Simulation summary

1. RuHfSb (space group F4̄3m): HSEsol calculated bandgap energy 0.00 eV
2. NbCs₂OF₅ (space group I4mm): r2SCAN+D3(BJ)-ATM static εr 6.0
3. Cu2TlAlS4 (space group I-42m): LDA (remark: doubtful: it includes the strain energy of another functional's geometry) ΔHf -0.62 eV/atom
4. ZnAu₂CaSr (space group Imm2): AM05 calculated bandgap energy 0.00 eV
5. VSi (space group P2₁3), on the lattice of CrSi: LDA calculated bandgap energy 0.00 eV
6. 3R graphite (carbon), -1% uniaxial strain along [11-20]: LDA atomic volume 8.5 A^3/atom [experiment: unstrained C (R-3m): volume = 8.74 Å³/atom (diffraction)]
7. In₃VNb₂Hf₆ (space group Cmmm): PBEsol+SOC magnetic moment 0.10 μ_B/atom
8. α-germanium telluride (space group R3m), +0.5% biaxial strain in the (0001) plane: PBEsol frequency of the lowest Γ-point optical mode (negative values denote imaginary frequencies) 69.38 cm^-1, κph ∥ c at room temperature 3.344 W/m·K [experiment: unstrained GeTe (R3m): thermal conductivity = 8 W/(m K) (300 K)]
9. Ba₂N₂I (space group C2/c), on the lattice of Ba2N2Br: PBEsol frequency of the lowest Γ-point optical mode (negative values denote imaginary frequencies) 64.92 cm^-1
10. Ga₃BP₄ (space group Amm2): PET-MAD-S 1.6 (machine-learned potential) isotropic shear modulus μ (Hill approximation) 64.45 GPa, VRH-averaged elastic modulus E 157.2 GPa, Hill-averaged Poisson ratio 0.219, Vickers hardness HV from an empirical formula 9.731 GPa, aggregate compressional wave velocity VP 6.704 km/s, aggregate shear-wave velocity VS 4.020 km/s
11. BaKOH (space group P4/nmm): revTPSS average electron effective mass 0.59 m0
12. AlB₂P₃ (space group P3m1), at 8 GPa: PET-OMAD-S (machine-learned potential) (remark: without LO-TO splitting) ω_max(Γ) 780 cm^-1
13. Sn₂Au₄Mg₂CaBa (space group C222): HSE06 calculated bandgap energy 0.00 eV
14. lead dioxide (space group C2/m), at 6 GPa: r2SCAN atomic volume 12.7 A^3/atom [experiment: PbO2 (P42/mnm) at ambient pressure: volume = 13.88 Å³/atom (diffraction)]
15. Ga₃AgAs₂Te₂ (space group P4̄m2), on the lattice of AgAl3As2Te2: r2SCAN (remark: without LO-TO splitting) ω_max(Γ) 258 cm^-1
16. Li₂TeBr₄I₂ (space group I4/m): r2SCAN-L (remark: doubtful: it includes the strain energy of another functional's geometry) ΔHf -0.88 eV/atom